- SnSi₂C₃ (P3m1, No. 156), (0001)-plane biaxial strain: -2%: GW (G0W0 from PBE) calculated minimum direct band gap 2.566 eV
- Mg₃Se₂Te (P3m1, No. 156), +1.5% (0001) biaxial strain, out-of-plane dimension fixed: DFT-HSE06 calculated minimum direct band gap 2.535 eV
- Ba₂PbHf₃O₉ (P4/mmm, No. 123), (110)-plane biaxial strain: +0.75%: DFT-PBE calculated minimum direct band gap 3.394 eV
- B2NP (R3m): DFT-PBEsol calculated minimum direct band gap 1.311 eV
- MgI2, sheet, -0.8% uniaxial strain in its plane, at right angles to a shortest lattice vector: HSE06@PBE calculated minimum direct band gap 5.081 eV
- NaBiZr₂O₆ (R3, No. 146), +2% (101̄0) biaxial strain, out-of-plane dimension fixed: HSE06@PBE calculated minimum direct band gap 4.808 eV
- anatase TiO₂, uniaxial strain ∥ [001]: -0.75%: DFT-r2SCAN calculated minimum direct band gap 2.866 eV [expt.: unstrained TiO2 (anatase, I41/amd): smallest direct gap = 3.5 eV]
- CdZnSe₂ (P3m1, No. 156): HSE06@PBE calculated minimum direct band gap 1.447 eV [expt.: CdZnSe2 (alloy, F-43m): band gap = 2.1 eV (experimental value quoted from Adachi's 2009 compilation)]
- Al₃As₂Sb (Cm, No. 8): WC calculated minimum direct band gap 1.003 eV
- GeTe, ultrathin sheet: DFT-PBE (remark: doubtful: the gap is so narrow that the bands may be crossed or inverted) calculated minimum direct band gap 0.628 eV
- α-TiNBr (Pmmn, No. 59), [001] axis strained by -4.5%, remaining dimensions unchanged: PBE+D3(BJ) calculated minimum direct band gap 0.551 eV
- InGa₄P₅ (I4̄, No. 82): PBEsol0 calculated minimum direct band gap 3.102 eV
- Ag2GaAlO4 (C2/m), at 15 GPa: mBJ calculated minimum direct band gap 2.866 eV
- GeHf₅N₈ (I4̄, No. 82): DFT (LDA) calculated minimum direct band gap 1.862 eV
- SrIn₂SbP (P6₃mc, No. 186), uniaxial strain ∥ [0001]: +1.5%: PBE0@PBE (remark: doubtful: the step to a band edge, which was taken from another method's bands, may not hold here) calculated minimum direct band gap 0.559 eV
- MoSe₂, ultrathin sheet: HSE06@PBE calculated minimum direct band gap 1.930 eV